Calculated properties

With DFT (PBEsol), we obtain for wurtzite InN in P63mc (-3% biaxial strain in the (0001) plane) a C44 of 41.21 GPa, an energy difference ΔE with respect to the unstrained lattice of 23.67 meV/atom, a mean biaxial stress (tension positive) of -8.210 GPa, a Voigt-Reuss-Hill Poisson ratio ν_VRH of 0.352, a longitudinal acoustic velocity (polycrystalline average) of 5.628 km s⁻¹ and a transverse elastic wave velocity in the polycrystal of 2.686 km s⁻¹. When InN (P63mc) is measured, the C44 is 55 GPa (film, grazing-incidence inelastic x-ray scattering).
With PET-MAD-S 1.6 (machine-learned potential), we obtain for C1 Mo1 Nb1 Ru1 in P-6m2 a C44 of 64.30 GPa, a Voigt-Reuss-Hill Poisson ratio ν_VRH of 0.324, a longitudinal acoustic velocity (polycrystalline average) of 6.487 km s⁻¹, a transverse elastic wave velocity in the polycrystal of 3.309 km s⁻¹ and a Θ_D (elastic) of 466.3 K.
Calculations on anatase HfO2 in I4_1/amd with PET-OMAD-S (machine-learned potential) yield a C44 of 6.13 GPa, a Voigt-Reuss-Hill Poisson ratio ν_VRH of 0.426, a longitudinal acoustic velocity (polycrystalline average) of 5.208 km s⁻¹, a transverse elastic wave velocity in the polycrystal of 1.873 km s⁻¹ and a Θ_D (elastic) of 264.2 K. When HfO2 (P21/c) is measured, the Debye temperature is 484 K (polycrystal, from elastic constants, from sonic-resonance elastic moduli). When HfO2 (phase not stated) is measured, the Poisson's ratio is 0.2.
With DFT (PBEsol), we obtain for ScAg2Ga in Fm-3m a C44 of 54.63 GPa and a Voigt-Reuss-Hill Poisson ratio ν_VRH of 0.405.
Calculations on BaAgSb in P63/mmc with DFT (PBEsol) yield a C44 of 26.91 GPa, a Voigt-Reuss-Hill Poisson ratio ν_VRH of 0.243, a longitudinal acoustic velocity (polycrystalline average) of 3.526 km s⁻¹, a transverse elastic wave velocity in the polycrystal of 2.054 km s⁻¹ and a Θ_D (elastic) of 217.6 K.
Calculations on Ti3Al in P63/mmc (at 3 GPa) with PET-OMAD-S (machine-learned potential) yield a C44 of 56.09 GPa, a Voigt-Reuss-Hill Poisson ratio ν_VRH of 0.333, a longitudinal acoustic velocity (polycrystalline average) of 6.258 km s⁻¹, a transverse elastic wave velocity in the polycrystal of 3.134 km s⁻¹ and a Θ_D (elastic) of 417.9 K. Experiment gives Ti3Al (P63/mmc) at ambient pressure a C44 of 64.1 GPa (single crystal, rectangular parallelepiped resonance), a Poisson's ratio of 0.31 (polycrystal, 298 K) and a Debye temperature of 495 K (polycrystal, calorimetric, specific heat).
Calculations on Al1 P1 Se4 in I-4 with PET-OMat-S (machine-learned potential) yield a C44 of 15.28 GPa, a Voigt-Reuss-Hill Poisson ratio ν_VRH of 0.239, a longitudinal acoustic velocity (polycrystalline average) of 2.763 km s⁻¹, a transverse elastic wave velocity in the polycrystal of 1.617 km s⁻¹ and a Θ_D (elastic) of 175.9 K.
Calculations on B1 Ga1 P1 Sb1 in P3m1 with PET-OMAD-S (machine-learned potential) yield a C44 of 46.93 GPa, a Voigt-Reuss-Hill Poisson ratio ν_VRH of 0.232, a Vickers hardness predicted by an empirical model of 8.583 GPa, a longitudinal acoustic velocity (polycrystalline average) of 5.637 km s⁻¹, a transverse elastic wave velocity in the polycrystal of 3.330 km s⁻¹ and a Θ_D (elastic) of 412.4 K.
With PET-OMAD-S (machine-learned potential), we obtain for alpha-quartz SiO2 in P3_121 a C44 of 52.54 GPa, a Voigt-Reuss-Hill Poisson ratio ν_VRH of 0.072, a longitudinal acoustic velocity (polycrystalline average) of 5.798 km s⁻¹, a transverse elastic wave velocity in the polycrystal of 3.936 km s⁻¹ and a Θ_D (elastic) of 545.1 K. As measured, it has a C44 of 57.94 GPa (alpha quartz, single crystal), a Poisson's ratio of 0.079 (295 K, Voigt-Reuss-Hill average of measured elastic constants), a longitudinal speed of sound of 6.05 km/s (quartz), a transverse speed of sound of 4.09 km/s (295 K, Voigt-Reuss-Hill average of measured elastic constants) and a Debye temperature of 602 K (hexagonal, from elastic constants, from elastic data).
With DFT (PBEsol), we obtain for Ag1 Al1 Pt1 Ru1 in F-43m a C44 of 93.87 GPa, a free-carrier plasma energy averaged over all directions of 4.866 eV, an orientation-averaged ρλ product of 7.925 10⁻¹⁶ Ω m², a Voigt-Reuss-Hill Poisson ratio ν_VRH of 0.376, a longitudinal acoustic velocity (polycrystalline average) of 4.787 km s⁻¹ and a transverse elastic wave velocity in the polycrystal of 2.133 km s⁻¹.
With DFT (PBEsol), we obtain for Ag1 La1 Sb2 in P4/nmm a C44 of 39.30 GPa, a Voigt-Reuss-Hill Poisson ratio ν_VRH of 0.284, a longitudinal acoustic velocity (polycrystalline average) of 3.848 km s⁻¹, a transverse elastic wave velocity in the polycrystal of 2.114 km s⁻¹ and a Θ_D (elastic) of 238.4 K. In experiments on it, the Debye temperature is 260 K (layered tetragonal Sb-square-net structure, single crystal, calorimetric, relaxation calorimetry).
Calculations on ScNi2In in Fm-3m with DFT (PBEsol) yield a C44 of 79.90 GPa, a Voigt-Reuss-Hill Poisson ratio ν_VRH of 0.311, a longitudinal acoustic velocity (polycrystalline average) of 5.235 km s⁻¹, a transverse elastic wave velocity in the polycrystal of 2.743 km s⁻¹ and a Θ_D (elastic) of 372.1 K.
Calculations on Ni3 Sn2 Te2 in R-3m with PET-MAD-S 1.6 (machine-learned potential) yield a C44 of 42.15 GPa, a Voigt-Reuss-Hill Poisson ratio ν_VRH of 0.334, a longitudinal acoustic velocity (polycrystalline average) of 3.544 km s⁻¹, a transverse elastic wave velocity in the polycrystal of 1.769 km s⁻¹ and a Θ_D (elastic) of 220.0 K.
With DFT (PBEsol), we obtain for rock-salt ZrC in Fm-3m (at 4 GPa) a C44 of 157.8 GPa, a Voigt-Reuss-Hill Poisson ratio ν_VRH of 0.215, a longitudinal acoustic velocity (polycrystalline average) of 8.457 km s⁻¹, a transverse elastic wave velocity in the polycrystal of 5.093 km s⁻¹ and a Θ_D (elastic) of 721.8 K. When ZrC (Fm-3m) at ambient pressure is measured, the Poisson's ratio is 0.2 (single crystal, 298 K), the longitudinal speed of sound is 8.24 km/s (298 K) and the Debye temperature is 700 K (from elastic constants, per gram-atom basis, average or preferred value). When ZrC (cubic, Fm-3m) at ambient pressure is measured, the C44 is 159.3 GPa (single crystal, 298 K).
With DFT-LDA, we obtain for rock-salt TaC (at 2.5 GPa) a C44 of 187.7 GPa, a Voigt-Reuss-Hill Poisson ratio ν_VRH of 0.233, a longitudinal acoustic velocity (polycrystalline average) of 6.805 km s⁻¹, a transverse elastic wave velocity in the polycrystal of 4.013 km s⁻¹ and a Θ_D (elastic) of 599.8 K. When TaC (B1, Fm-3m) at ambient pressure is measured, the C44 is 153 GPa (single crystal, ultrasonics). When TaC (Fm-3m) at ambient pressure is measured, the Poisson's ratio is 0.24 (298 K) and the Debye temperature is 616 K (calorimetric, per gram-atom basis, average or preferred value, low-temperature heat capacity).
With PET-OMAD-S (machine-learned potential), we obtain for O1 Ti1 in P6_3/mmc a C44 of 191.9 GPa, a Voigt-Reuss-Hill Poisson ratio ν_VRH of 0.200, a longitudinal acoustic velocity (polycrystalline average) of 9.076 km s⁻¹, a transverse elastic wave velocity in the polycrystal of 5.556 km s⁻¹ and a Θ_D (elastic) of 868.2 K. In the lab, O1 Ti1 (cubic, Fm-3m) shows a Debye temperature of 612 K.
With PET-OMAD-S (machine-learned potential), we obtain for C1 Hf1 Mo1 P1 in P3m1 a C44 of 138.4 GPa, a Voigt-Reuss-Hill Poisson ratio ν_VRH of 0.264, a longitudinal acoustic velocity (polycrystalline average) of 6.137 km s⁻¹, a transverse elastic wave velocity in the polycrystal of 3.474 km s⁻¹ and a Θ_D (elastic) of 484.2 K.
Calculations on Al3 P2 Sb1 in P3m1 with DFT (PBEsol) yield a C44 of 32.34 GPa, a Voigt-Reuss-Hill Poisson ratio ν_VRH of 0.278, a Vickers hardness predicted by an empirical model of 5.617 GPa, a longitudinal acoustic velocity (polycrystalline average) of 6.182 km s⁻¹, a transverse elastic wave velocity in the polycrystal of 3.429 km s⁻¹ and a Θ_D (elastic) of 399.0 K.
With PET-OMAD-S (machine-learned potential), we obtain for wurtzite AlN in P6_3mc (at 15 GPa) a C44 of 103.0 GPa, a Voigt-Reuss-Hill Poisson ratio ν_VRH of 0.304, a longitudinal acoustic velocity (polycrystalline average) of 10.84 km s⁻¹, a transverse elastic wave velocity in the polycrystal of 5.754 km s⁻¹ and a Θ_D (elastic) of 895.0 K. Experiment gives AlN (P63mc) at ambient pressure a longitudinal speed of sound of 10.72 km/s (ceramic, hot pressed, 2 um grains, 1% voids), a transverse speed of sound of 6360 m/s, or 6.36 km/s and a Debye temperature of 1150 K (298 K). Experiment gives AlN (hexagonal, P63mc) at ambient pressure a C44 of 118 GPa (single crystal, 298 K) and a Poisson's ratio of 0.25 (ceramic).
Calculations on magnesite (MgCO3) in R-3c with DFT (PBEsol) yield a C44 of 56.17 GPa, a maximum zone-centre vibrational frequency of the computational cell of 1448 cm⁻¹, a Voigt-Reuss-Hill Poisson ratio ν_VRH of 0.253, a longitudinal acoustic velocity (polycrystalline average) of 8.215 km s⁻¹, a transverse elastic wave velocity in the polycrystal of 4.724 km s⁻¹ and a Θ_D (elastic) of 743.2 K. When it is measured, the C44 is 54.8 GPa (magnesite), the Poisson's ratio is 0.247 (magnesite), the longitudinal speed of sound is 8.2 km/s (magnesite), the transverse speed of sound is 4.75 km/s (magnesite) and the Debye temperature is 746.8 K (single crystal, 298 K, from elastic constants, Hill average from single-crystal elastic constants, ultrasonic pulse).
With DFT (PBEsol), we obtain for B2 MgAg in Pm-3m a C44 of 55.70 GPa, a free-carrier plasma energy averaged over all directions of 8.503 eV, an orientation-averaged ρλ product of 9.139 10⁻¹⁶ Ω m², a Voigt-Reuss-Hill Poisson ratio ν_VRH of 0.315, a longitudinal acoustic velocity (polycrystalline average) of 4.273 km s⁻¹ and a transverse elastic wave velocity in the polycrystal of 2.221 km s⁻¹. In experiments on MgAg (Pm-3m), the C44 is 47.55 GPa (beta', single crystal, 300 K).
With DFT (PBEsol), we obtain for Al1 Cu2 Sc1 in Fm-3m a C44 of 72.31 GPa, a Voigt-Reuss-Hill Poisson ratio ν_VRH of 0.304, a longitudinal acoustic velocity (polycrystalline average) of 5.745 km s⁻¹, a transverse elastic wave velocity in the polycrystal of 3.046 km s⁻¹ and a Θ_D (elastic) of 416.4 K.
With MACE-MPA-0 (machine-learned potential), we obtain for VZr2CN2 in I4mm a C44 of 107.5 GPa, a Voigt-Reuss-Hill Poisson ratio ν_VRH of 0.260, a longitudinal acoustic velocity (polycrystalline average) of 7.954 km s⁻¹, a transverse elastic wave velocity in the polycrystal of 4.533 km s⁻¹ and a Θ_D (elastic) of 662.0 K.
With DFT (PBEsol), we obtain for Pb in Fm-3m a C44 of 19.74 GPa, a Voigt-Reuss-Hill Poisson ratio ν_VRH of 0.381, a longitudinal acoustic velocity (polycrystalline average) of 2.366 km s⁻¹, a transverse elastic wave velocity in the polycrystal of 1.039 km s⁻¹ and a Θ_D (elastic) of 112.4 K. As measured, it has a C44 of 14.4 GPa (single crystal, 293 K, ultrasonic), a Poisson's ratio of 0.44 (fcc), a longitudinal speed of sound of 2160 m/s (293 K), a transverse speed of sound of 700 m/s (rolled) and a Debye temperature of 88 K (fcc, 298 K).